In experiments on unstrained GaP (F-43m), the volume is 20.24 Å³/atom (diffraction). At the PBEsol level, wurtzite gallium(III) phosphide [P63mc, #186] (+1.5% equibiaxial strain in (11-20)) shows a volume of 21 Å³/atom.
According to PET-OMat-S (machine-learned potential), As4PbRb4Sn [I222, #23] has a bulk modulus of 16 GPa.
According to PBEsol, Co3PdSi4 [R3] has a volume of 11 Å³/atom.
At the r2SCAN level, CdMgS4Zn2 [Amm2, #38] shows an energy of formation of -1.1 eV/atom.
According to HSE06, Nb5Ag [Cmmm] (-3% uniaxial strain along [100]) has a calculated band gap of 0.0 eV.
According to rev-vdW-DF2, CaLi2S2 [P-3m1, #164] has an energy of formation of -1.8 eV/atom.
At the r2SCAN+D3(BJ)-ATM level, AgCdGaSe3 [Cm, #8] shows a calculated smallest direct gap of 0.321 eV.
According to PET-OMAD-S+D3(BJ) (machine-learned potential), LiSe2Y [P-3m1, #164] has a shear modulus (Hill average) of 32.00 GPa, a Young's modulus (Hill average) of 77.86 GPa, an elastic constant C11 of 101.5 GPa, an elastic constant C12 of 31.96 GPa, an elastic constant C13 of 15.01 GPa and an elastic constant C33 of 88.72 GPa.
According to r2SCAN, Mg3ZnO4 [P-6m2] (-0.75% biaxial strain in the (0001) plane) has a lattice constant a of 3.450 Å, a lattice constant c of 8.489 Å, a density of 3.838 g/cm³, a mean distance to the nearest neighbour of 1.992 Å, a shortest distance from Mg to its first shell of neighbours of 1.992 Å and a longest distance from Mg to its first shell of neighbours of 2.127 Å.
According to HISS, HfO6Sc2Sr [R3, #146] (remark: doubtful) has a hole mass (harmonic mean over directions) of 2.272 m_e.
According to MACE-MPA-0 (machine-learned potential), IrMo2 [I4/mmm, #139] has a volume of 15 Å³/atom.
At the r2SCAN level, Pb2Se2TeZn [P-3m1, #164] shows an energy of formation of -0.5 eV/atom.
At the r2SCAN level, Al5As3InSb3 [P3m1, #156] (remark: without LO-TO splitting) shows a top optical phonon of 372 cm-1.
At the r2SCAN level, Br3CsPd [C2/m, #12] (+1.5% equibiaxial strain in (100)) shows a volume of 38 Å³/atom.
At the TASK level, ordered Si0.5Ge0.5 [Amm2, #38] (sheared by +3% between the [100] and [001] axes) shows a calculated smallest direct gap of 1.005 eV.
According to r2SCAN, BCCo2La4Zn2 [I4/mmm, #139] has a density of states within about 0.2 eV of the Fermi level of 0.577 states/eV per atom.